Simulation summary

When the (11-20) surface plane of BrPTi₂ (P-6m2, No. 187) (film 10.1 angstroms in thickness) is calculated with vdW-DF2 (remark: doubtful: it includes the strain energy of another functional's geometry), the surface energy is 0.92 J/m2.
When the (111) surface plane of Ni (Fm-3m, No. 225) (film 10.2 angstroms in thickness) is calculated with DFT (LDA), the work function is 5.12 eV. Experimentally, it has a work function of 5.2 eV ((111) face).
When Ba₂O₆SnTi (P4/mmm, No. 123) is calculated with LDA+U, the volume is 13.2 Å³/atom.
When MoSeTe₇W₃ (Pm, No. 6) is calculated with PBE+D3(BJ) (remark: doubtful), the lattice constant c is 13.42 Å and the β of the conventional cell is 92.10 °.
When the (11-20) surface plane of GaInPSb (R3m, No. 160) (film 8.6 angstroms in thickness) is calculated with DFT-PBEsol, the ionization energy is 4.74 eV.
We ran PBE+D3(BJ) on the point defect Mo(V) in SbSe₄V (P-6m2, No. 187) (substituted fraction x = 1/4) and found that its density of states within about 0.4 eV of the Fermi level is 0.539 states/eV per atom, its spin polarisation near the Fermi level is -11.61 %, its net spin moment of the cell is 2.068 μB and its largest spin moment on one atom is 0.682 μB.
We ran DFT (r2SCAN) on the (110) surface of AlSb (F-43m) (6.6 Å film) and found that its ionization energy is 5.16 eV. Experiment gives it an ionisation energy of 5.22 eV (single crystal, (110) face, 2e+17 carriers per cm³, 300 K, p-type, photoemission threshold).
When the (100) surface plane of CoGeNiSi (P2₁, No. 4) (film 9.1 angstroms in thickness) is calculated with DFT-PBE, the mean distance to the nearest neighbour is 2.338 Å, the distance between the film's outermost nuclei is 7.904 Å and the shortest distance between two atoms is 2.289 Å.
When GaInP₂ (Pmn2₁, No. 31) is calculated with GFN1-xTB (tight binding), the highest zone-centre vibration of the computed cell is 356.5 cm⁻¹.
When the (010) surface plane of GeO₄Sn (Cmmm, No. 65) (film 13.1 angstroms in thickness) is calculated with HSE06@PBE, the electron affinity is 6.28 eV.
When Sr2H2BrCl (P4mm) is calculated with WC, the hole mass (harmonic mean over directions) is 0.803 m_e and the energy of mixing from SrHBr and SrHCl in the P4/nmm structure is 6.535 meV/atom.
We ran DFT-PBEsol on Co₂FeNi₂Pd₃ (Pm, No. 6) and found that its density is 10.36 g/cm³, its mean distance to the nearest neighbour is 2.514 Å, its lattice constant a is 5.259 Å, its lattice constant b is 2.623 Å, its lattice constant c is 7.094 Å and its β of the conventional cell is 90.14 °.
We ran DFT (LDA) on Al₃As₄In (P-43m, No. 215) and found that its volume is 23.5 Å³/atom.
When the neutral point defect V(Mg) (site 1 of 2) in Mg₂O₅Zn₃ (R3m, No. 160) (30-atom cell, chemical potentials of the pure elements) is calculated with PBE+D3 (remark: doubtful: it includes the strain energy of another functional's geometry), the defect formation energy is 8.58 eV.
We ran DFT (LDA) on Cu substituting for Al (6-fold site) in Co2GaAl2 (P3m1) (1 in 12) (remark: doubtful: it includes the strain energy of another functional's geometry) and found that its substitution energy is 1.57 eV.
We ran SevenNet-l3i5+D3(BJ) (machine-learned potential) on Bi₂MnSe₂Te₂ (R-3m, No. 166) and found that its energy of formation is -0.33 eV/atom.
We ran DFT-PBEsol on the (100) surface plane of Pb₄Se₅Sn (I4/mmm, No. 139) (film 4.3 angstroms in thickness) and found that its mean distance to the nearest neighbour is 2.803 Å, its distance between the film's outermost nuclei is 2.321 Å and its shortest distance between two atoms is 2.764 Å.
We ran HSE06@PBE on the (100) surface of InGaN2 (Pmn21) (6.8 Å film) and found that its calculated smallest direct gap is 1.823 eV. In experiments on In0.5Ga0.5N (alloy, wurtzite, P63mc), the band gap is 1.75 eV (film, 295 K, optical absorption).
We ran optB88-vdW on the (001) surface of ZrGeO4 (I41/a) (10.5 Å film) (remark: doubtful: it includes the strain energy of another functional's geometry) and found that its surface energy is 1.24 J/m2.
We ran DFT-PBEsol on the point defect Ir(Ru) in half-Heusler RuSbTa (substituted fraction x = 1/8) (remark: doubtful: it includes the strain energy of another functional's geometry) and found that its substitution energy is 0.31 eV.
When Li4La4SiGe5 (Cm) is calculated with DFT-PBEsol, the energy of mixing from Li2La2Ge3 and Li2La2Si3 in the Cmcm structure is -5.166 meV/atom.
We ran DFT-PBEsol on the (001) surface of CaAgZn (C2/m) (10.6 Å film) and found that its mean distance to the nearest neighbour is 2.749 Å, its distance between the film's outermost nuclei is 8.473 Å and its shortest distance between two atoms is 2.536 Å.
We ran DFT-PBEsol on Al₃NiPtRu (C2/m, No. 12) and found that its density of states within about 0.4 eV of the Fermi level is 0.380 states/eV per atom and its energy of mixing from RuNi2Al3 and RuPt2Al3 in the Cmmm structure is 8.815 meV/atom.
When W2S3Se (Pm) is calculated with rev-vdW-DF2, the calculated smallest direct gap is 1.542 eV.